Computed values

At the r2SCAN level, LiYMo2O8 in I-4 shows an electron mass (in the ab plane) of 2.1 m_e and an electron mass (along c) of 15 m_e. According to r2SCAN, Ba1 Li2 O7 P2 in C2/c has a shear modulus of 37.5 GPa, a Young's modulus of 93.5 GPa, a Poisson ratio of 0.25, a density of 3.62 g/cm³, a hydrostatic bulk modulus of 61.3 GPa and a universal anisotropy index of 0.14. At the r²SCAN+U level, C3 Mn2 O9 in P1 shows an electrons per atom (filled shells, Mn 3d) of 4.9, a band centre from the valence band top (filled shells, Mn 3d) of -4.01 eV, an electrons per atom (filled shells, C 2p) of 1.4, a band centre from the valence band top (filled shells, C 2p) of -6.92 eV, an electrons per atom (filled shells, O 2p) of 4.8 and a band centre from the valence band top (filled shells, O 2p) of -4.27 eV. At the r²SCAN+rVV10 level, Br6 K2 Os1 in I4/mmm shows a volume of 29.7 Å³/atom. Measurements on Br6 K2 Os1 (Fm-3m) find a volume of 30.35 Å³/atom (diffraction).